First-principles data

monoclinic MnSb2S4
functional: r²SCAN
net magnetic moment μ: 0.71 μB/atom

V3AgZn8 (space group P4/mmm)
functional: GGA-PBE
remark: doubtful
net magnetic moment μ: 0.06 μB/atom

NiFe (space group C2/m), +1.6% axial strain along [001] at fixed cross-section
functional: WC
net magnetic moment μ: 1.63 μB/atom
experiment: unstrained Fe0.5Ni0.5 (alloy, Fm-3m): saturation moment per atom 1.65 μB (magnetisation)

MoReSe4 (space group P-6m2)
functional: rev-vdW-DF2
net magnetic moment μ: 0.06 μB/atom

Co10Pt5Ni (space group Pm)
functional: r2SCAN+rVV10
net magnetic moment μ: 1.38 μB/atom

TiNbCo4 (space group Pmma), +2.4% biaxial strain parallel to (010)
functional: GGA-PBE
net magnetic moment μ: 0.27 μB/atom

dhcp Co
functional: PW91
net magnetic moment μ: 1.60 μB/atom
experiment: Co (fcc, Fm-3m): saturation moment per atom 1.7 μB (approximate value)

Mo4InSe8 (space group F-43m), +1.5% uniaxial strain along [110]
functional: GGA-PBEsol
remark: doubtful: the cells may differ in a second way, such as a distortion that only some of them made, so their differences needn't come from the stated change
net magnetic moment μ: 0.07 μB/atom

Li3Mn2CoO6 (space group P1)
functional: PBE+U
net magnetic moment μ: 0.00 μB/atom

Mn2BiCl (space group P3m1)
functional: revPBE
net magnetic moment μ: 0.00 μB/atom

LaNdO3 (space group P3m1), -1% biaxial strain parallel to (0001)
functional: GGA-PBE
net magnetic moment μ: 0.60 μB/atom

BaEuSi4 (space group P-3m1)
functional: LDA (VWN)
net magnetic moment μ: 1.14 μB/atom

LiMnCrF6 (space group P42nm)
functional: r²SCAN
net magnetic moment μ: 0.89 μB/atom
experiment: LiMnCrF6 (phase not stated): saturation moment per atom 0.456 μB (4.2 K)

RuCo5Ni (space group Cm), -2.4% [010] uniaxial strain
functional: GGA-PBE
net magnetic moment μ: 1.23 μB/atom

PbCo2ZrO6 (space group P4/mmm)
functional: GGA-PBEsol
remark: doubtful
net magnetic moment μ: 0.04 μB/atom

low-temperature CrI3
functional: r2SCAN+rVV10
net magnetic moment μ: 0.75 μB/atom
experiment: saturation moment per atom 0.775 μB (BiI3 type)

CaNi5 (space group P6/mmm)
functional: DFT-LDA
net magnetic moment μ: 0.00 μB/atom

Cr2S3 (space group R-3), in the unit cell of Cr2Se3
functional: GGA-PBE
net magnetic moment μ: 1.20 μB/atom

CuO2 (space group Fd-3m), (001) in-plane biaxial strain of +2%, no out-of-plane cell relaxation
functional: GGA-PBE
net magnetic moment μ: 0.33 μB/atom

orthorhombic CaMnO3, antiferromagnetic order between adjacent (001) planes
functional: GGA-PBE
net magnetic moment μ: 0.00 μB/atom

TiCo2Al (space group P4/mmm), -4.5% [001] uniaxial strain
functional: GGA-PBEsol
net magnetic moment μ: 0.14 μB/atom
experiment: unstrained TiCo2Al (Fm-3m): saturation moment per atom 0.1875 μB (5 K, SQUID magnetometry)

KVS2 (space group R3m)
functional: r²SCAN
net magnetic moment μ: 0.50 μB/atom

Nd2PdO4 (space group I4/mmm)
functional: r2SCAN+rVV10
net magnetic moment μ: 0.01 μB/atom

Os4AlGaO8 (space group F-43m)
functional: r²SCAN
net magnetic moment μ: 0.15 μB/atom